Simulation summary

PBEsol gives NbPt (space group Pmma, no. 51) (uniaxial strain ∥ [001]: -1.6%) a density of states within about 0.2 eV of the Fermi level of 0.816 states/eV per atom, a mean Fermi velocity of 4.244 10⁵ m/s, an energy relative to the unstrained cell of 4.424 meV/atom and a uniaxial stress, positive in tension of -5.720 GPa. MS2 predicts that CsZnAs (space group P63/mmc) (remark: doubtful) has an electron effective mass of 0.07 m_e. optB88-vdW gives InAlZn2 (space group P4/mmm) (on the lattice of InAlSn2) a computed band gap of 0.00 eV. PBEsol gives Ba2MgS2I2 (space group I4/mmm) an elastic constant C13 of 17.82 GPa, an elastic constant C33 of 54.00 GPa, an elastic constant C44 of 13.18 GPa, a Poisson's ratio (Hill average) of 0.269, a longitudinal speed of sound in a polycrystal of 3.599 km/s and a transverse speed of sound in a polycrystal of 2.025 km/s. PBEsol gives TiNbGe2Si2 (space group F222, no. 22) a density of states within about 0.2 eV of the Fermi level of 0.283 states/eV per atom, a shear modulus (Hill average) of 116.2 GPa, a Young's modulus (Hill average) of 279.0 GPa, a Drude plasma energy (mean over directions) of 4.167 eV, a resistivity times mean free path, ρλ (mean over directions) of 20.41 10⁻¹⁶ Ω m² and a Poisson's ratio (Hill average) of 0.201. PET-OMat-S (machine-learned potential) gives Pb4Cd2S3Se3 (space group C2/m, no. 12) (uniaxial strain ∥ [010]: +0.75%) a lowest optical phonon at the zone centre (negative if imaginary) of -46.37 cm⁻¹. MACE-MPA-0 (machine-learned potential) predicts that Pb2Ge2SeTe3 (space group R-3m, no. 166) has a formation energy of -0.26 eV/atom. vdW-DF-cx gives BiTaO4 (space group Cm, no. 8) (remark: doubtful: it includes the strain energy of another functional's geometry) a formation energy of -2.26 eV/atom. Stillinger-Weber (force field) gives CdZn4S2Te3 (space group R3m, no. 160) a bulk modulus of 75 GPa. WC predicts that MgZn4S3Se2 (space group R3m, no. 160) (remark: doubtful: it includes the strain energy of another functional's geometry) has a formation energy of -0.83 eV/atom. optB86b-vdW predicts that Zr3O (space group P6_322, no. 182) has a density of states within about 0.2 eV of the Fermi level of 0.722 states/eV per atom. PBEsol predicts that Ba2CaCl6 (space group P-62m) has a computed smallest direct gap of 3.962 eV. HISS gives Pt3S2 (space group R32) a density of states within about 0.2 eV of the Fermi level of 0.268 states/eV per atom, an elastic constant C11 of 237.5 GPa, an elastic constant C12 of 146.2 GPa, an elastic constant C13 of 104.0 GPa, an elastic constant C33 of 314.1 GPa and an elastic constant C44 of -17.78 GPa. MACE-MPA-0 (machine-learned potential) predicts that LuNbAl4 (space group F-43m) (remark: without LO-TO splitting) has a highest zone-center phonon of 448 cm-1. BEEF-vdW predicts that RbY2TlS4 (space group P-6m2, no. 187) has a computed band gap of 2.23 eV. PBEsol predicts that ilmenite-type MgGeO3 (space group R-3) (+3% biaxial strain in the (10-10) plane, other dimensions held) has a computed band gap of 3.34 eV. In experiments on unstrained MgGeO3 (Pbca), the optical gap is 5.68 eV (polycrystal, 295 K, diffuse reflectance).